First-principles data

compound; space group; system; experimental value; theory; remark; E_vac − E_VBM [eV]
cubic SbNa₃; -; (110) slab, 5.3 Å thick; SbNa3 (P63/mmc): ionisation energy 3.1 eV (film, photoelectric threshold energy, photoemission threshold); DFT-PBE; -; 3.0
As1 Ga1 In1 N1; No. 160; (112̄0) slab, 3.6 Å thick; -; DFT (LDA); -; 5.4
Bi1 Sb3 Se1 Te5; -; neutral missing tellurium atom (site 2 of 5) in a sheet, 20-atom host supercell; -; DFT-PBE; doubtful; 4.6
Cl1 In1 S4 Sb2; No. 12; isolated sheet, 2-layer slab; -; DFT (LDA); -; 6.1
2H β-GaSe; -; isolated sheet, 2-layer slab; GaSe (phase not stated): ionisation energy 5.4 eV; PBE+D3(BJ); -; 5.5
O3-NaCoO₂; -; (112̄0) slab, 7.2 Å thick; -; r²SCAN+rVV10; -; 3.7
hexagonal GaN; -; (101̄0) slab, 8.4 Å thick; "GaN (P63mc): ionisation energy 7.5 eV (p-type; sum of electron affinity and band gap)"; HSE06@PBE; -; 6.5
zinc-blende GaP; -; (110) slab, 11.7 Å thick; ionisation energy 6.01 eV ((110) face); DFT-PBEsol; -; 5.3
Bi4 Se3 Te3; -; neutral tellurium-on-selenium antisite defect (3-fold site) in a sheet, 20-atom host supercell; -; DFT-PBE; doubtful; 5.6
S1 Se1 Sn2; -; isolated sheet; -; WC; -; 4.3
MgGeP2; I-42d; (110) surface, 4.1 Å film; -; DFT (r2SCAN); -; 5.9
O3 Y2; No. 167; (0001) slab, 5.0 Å thick; -; DFT (LDA); -; 3.6
Ge2 Si1 Sn1; No. 12; (001) slab, 21.3-Å-thick slab passivated with hydrogen; -; DFT (LDA); -; 4.5
AgLiCl2; R-3m; (10-10) surface, 8.6 Å film; -; DFT (LDA); -; 6.1
rutile SnO₂; -; (110) slab, 6.7 Å thick; SnO2 (P42/mnm): ionisation energy 7.9 eV (valence band maximum relative to vacuum); DFT (LDA); -; 7.9
Sn2GeSi; R3m; (11-20) surface, 8.6 Å film, hydrogen-capped; -; optB88-vdW; -; 4.8